DFT results

compound	space group	case	method	remark	result	experimental value
ordered Hf0.5Zr0.5O2	I41md	Sc(Hf), sublattice concentration 1/4	DD-r2SCANH	doubtful: the cells may differ in a second way, such as a distortion that only some of them made, so their differences needn't come from the stated change	calculated widest DOS gap near the Fermi level E_F 3.541 eV; calculated electronic gap between occupied and empty levels 2.435 eV; highest spin moment of any atom 0.681 μB	-
Ca6CoNiMn2O12	R32	-	r²SCAN	not the ground state	highest spin moment of any atom 2.737 μB; mixing energy relative to Ca3CoMnO6 and Ca3NiMnO6 in the R-3c structure 0.939 meV/atom	-
MgGa2SiN4	I-42m	(100) surface, 9.1 Å film	PET-OMAD-S (machine-learned potential)	-	surface energy per unit area 3.20 J/m^2	-
Ag3Al	C2/c	(001) surface, 7.0 Å film	mBEEF	doubtful	average DOS within approximately ±0.2 eV of the Fermi level 0.406 states/eV per atom	-
Sr2SeBr2	R-3m	-	r²SCAN	doubtful: it includes the strain energy of another functional's geometry	ΔH_f -2.45 eV/atom	-
Li2SnI4	C2/m	-	GGA-PBEsol	-	V/N 32.8 Å3/atom	-
La8Ru3Pt2	P-1	Pt(La)^{×} (site 2 of 4), calculated in a cell of 26 atoms	GGA-PBEsol	-	average DOS within approximately ±0.4 eV of the Fermi level 0.648 states/eV per atom	-
LaNiBi(110) slab	F-43m	film 4.7 angstroms in thickness	HSEsol	-	calculated energy band gap 1.04 eV	-
RuPtNi3Al5(110) slab	P4mm	film 4.2 angstroms in thickness	HSE	doubtful	average DOS within approximately ±0.2 eV of the Fermi level 0.426 states/eV per atom	-
MgCd3Pt6Si2	R3m	-	SevenNet-0 (machine-learned potential)	-	ΔH_f -0.60 eV/atom	-
Ta2NbN3	P-6	Pb(Nb), sublattice concentration 1/6	GGA-PBEsol	-	energy of substitution 8.01 eV	-
Hf2TaZr3GaBi2	Amm2	-	vdW-DF3-opt2	doubtful: it includes the strain energy of another functional's geometry	ΔH_f -0.33 eV/atom	-
SrRu2SiP	I4mm	-	GGA-PBEsol	-	V/N 17.3 Å3/atom	-
Al2BP2As(11-20) slab	P3m1	film 9.2 angstroms in thickness	HSE	-	E_vac − E_VBM 5.57 eV	-
calcium ruthenium trioxide	-	(001) thin film, t ≈ 8 Å, outermost O atoms replaced with S	optPBE-vdW	-	average DOS within approximately ±0.2 eV of the Fermi level 0.702 states/eV per atom; spin polarisation near the Fermi level -1.55 %; highest spin moment of any atom 0.344 μB	-
Zr4C2O	P-1	N(C), sublattice concentration 1/10	HSE	-	average DOS within approximately ±0.4 eV of the Fermi level 0.275 states/eV per atom	-
Li2MgCl4	Cmmm	Ca substituting for Mg, 1 in 4	r²SCAN	-	energy of substitution -1.26 eV	-
Zr4TaNbSi4	P4/m	-	LDA	-	average DOS within approximately ±0.4 eV of the Fermi level 0.465 states/eV per atom; mixing energy relative to Zr2TaSi2 and Zr2NbSi2 in the P4/mbm structure -0.274 meV/atom	-
RbCdInCl6	P312	H(i)^{×}, calculated in a cell of 27 atoms	r²SCAN	-	calculated widest DOS gap near the Fermi level E_F 2.588 eV; calculated electronic gap between occupied and empty levels 0.665 eV	-
Ti3FeS6	P-31c	Ti(i)^{×}, 40-atom simulation cell, with respect to the elemental phases	r²SCAN	doubtful	energy of formation -2.20 eV	-
Mn3Cu4Ge2	P-62m	-	BEEF-vdW	-	average DOS within approximately ±0.4 eV of the Fermi level 0.556 states/eV per atom; spin polarisation near the Fermi level -28.27 %; highest spin moment of any atom 3.044 μB	-
MoW2Pt6Cu3	Cmmm	-	r2SCAN+SOC	doubtful: it includes the strain energy of another functional's geometry	mixing energy relative to WPt2Cu and MoPt2Cu in the P4/mmm structure -0.993 meV/atom	-
Sr2Pd3InSn4	P-4m2	neutral Pd vacancy (8-fold site), 30-atom cell	GGA-PBEsol	-	average DOS within approximately ±0.4 eV of the Fermi level 0.435 states/eV per atom	-
LAO	C2/c	-	GGA-PBEsol	-	V/N 14.2 Å3/atom	LaAlO3 (Pm-3m): volume = 11.08 Å³/atom (diffraction)